Computed values

AsGaInSb in P3m1, No. 156 by DFT (PBE) -> a-axis length 4.372 Å, lattice parameter c 7.207 Å, mass density 5.306 g/cm3, mean nearest-neighbor separation 2.595 Å
O₅TaV in Cm, No. 8, +1.5% axial strain in the [100] direction by DFT (PBEsol) -> a-axis length 12.58 Å, unit-cell edge length b 3.715 Å, lattice parameter c 3.878 Å, mass density 5.715 g/cm3, mean nearest-neighbor separation 1.798 Å, shortest Ta nearest-neighbour distance 1.877 Å
MoW in Cmme, No. 67, (001) plane strained biaxially by -1.6% by DFT (PBEsol) -> a-axis length 3.089 Å, unit-cell edge length b 4.374 Å, lattice parameter c 9.023 Å, mass density 15.24 g/cm3, mean nearest-neighbor separation 2.677 Å, shortest W nearest-neighbour distance 2.677 Å
NdO₃V in Pm3̄m, No. 221 by DFT (PBEsol) -> a-axis length 3.804 Å, mass density 7.338 g/cm3, mean nearest-neighbor separation 2.059 Å [lab value: a = 3.89 Å (diffraction); NdO3V (perovskite, Pnma): density = 6.868 g/cm³ (from unit-cell volume)]
AlBNP in P3m1, No. 156 by rev-vdW-DF2 -> a-axis length 3.058 Å, lattice parameter c 12.10 Å, mass density 2.805 g/cm3, mean nearest-neighbor separation 1.914 Å
cubic O₃SrTi in Pm3̄m, No. 221, +2.25% axial strain in the [111] direction by DFT (PBE) -> a-axis length 3.949 Å, mass density 4.951 g/cm3, mean nearest-neighbor separation 2.133 Å, shortest O nearest-neighbour distance 1.974 Å, maximum first-shell bond length around oxygen 1.974 Å, avg. transverse strain ε_T -0.508 % [lab value: unstrained O3SrTi (Pm-3m): density = 5.13 g/cm³ (synthetic); unstrained O3SrTi (cubic, Pm-3m): a = 3.9 Å]
Li2InV in P63/mmc, at 2 GPa by DFT (PBEsol) -> a-axis length 4.619 Å, lattice parameter c 7.818 Å, mass density 4.130 g/cm3, mean nearest-neighbor separation 2.613 Å, ⟨d⟩ from the V site to its 3 NNs 2.667 Å
CdPbSe2 in P4/mmm by DFT (PBE) -> a-axis length 4.234 Å, lattice parameter c 5.981 Å, mass density 7.397 g/cm3, mean nearest-neighbor separation 2.990 Å
TaNbO5 in P2/m by DFT (PBEsol) -> a-axis length 6.194 Å, unit-cell edge length b 3.783 Å, lattice parameter c 7.330 Å, mass density 6.842 g/cm3, mean nearest-neighbor separation 1.950 Å, lattice parameter β (conventional cell) 90.35 °
Ca₂IN in R3̄m, No. 166 by DFT (PBEsol) -> a-axis length 3.757 Å, lattice parameter c 21.61 Å, mass density 4.169 g/cm3, mean nearest-neighbor separation 2.666 Å, shortest Ca nearest-neighbour distance 2.474 Å, maximum first-shell bond length around calcium 2.474 Å [lab value: a = 3.809, c = 21.795 Å]
Al₃Cu₂Ga₃ in P4̄m2, No. 115, external pressure of 5 GPa by DFT (PBEsol) -> a-axis length 3.835 Å, lattice parameter c 7.792 Å, mass density 6.046 g/cm3, mean nearest-neighbor separation 2.712 Å, shortest Al nearest-neighbour distance 2.712 Å, maximum first-shell bond length around aluminum 2.736 Å
AlCuTi₂ in P4/mmm, No. 123 by r2SCAN meta-GGA -> a-axis length 2.812 Å, lattice parameter c 15.24 Å, mass density 5.132 g/cm3, mean nearest-neighbor separation 2.733 Å, shortest Ti nearest-neighbour distance 2.683 Å, maximum first-shell bond length around titanium 2.836 Å
HfCoNiSi2 in I-4m2, -1.6% biaxial strain in the (001) plane by r2SCAN meta-GGA -> a-axis length 3.629 Å, lattice parameter c 9.818 Å, mass density 9.049 g/cm3, mean nearest-neighbor separation 2.350 Å, shortest Si nearest-neighbour distance 2.234 Å, maximum first-shell bond length around silicon 2.303 Å
NiSi₄Ta₃ in Pm, No. 6, (001) plane strained biaxially by -4.5% by DFT (PBEsol) -> a-axis length 4.676 Å, unit-cell edge length b 3.575 Å, lattice parameter c 6.954 Å, mass density 10.40 g/cm3, mean nearest-neighbor separation 2.345 Å, shortest Ni nearest-neighbour distance 2.156 Å
Fe₆Ga₄Li in R3̄m, No. 166, (0001) plane strained biaxially by -4.5% by DFT (PBEsol) -> a-axis length 4.765 Å, lattice parameter c 19.78 Å, mass density 7.953 g/cm3, mean nearest-neighbor separation 2.389 Å, shortest Fe nearest-neighbour distance 2.334 Å, maximum first-shell bond length around iron 2.740 Å
GeSi₄Sn in Imm2, No. 44, (001) plane strained biaxially by -2.25% by DFT (PBEsol) -> a-axis length 3.902 Å, unit-cell edge length b 3.908 Å, lattice parameter c 17.29 Å, mass density 3.825 g/cm3, mean nearest-neighbor separation 2.398 Å, shortest Sn nearest-neighbour distance 2.529 Å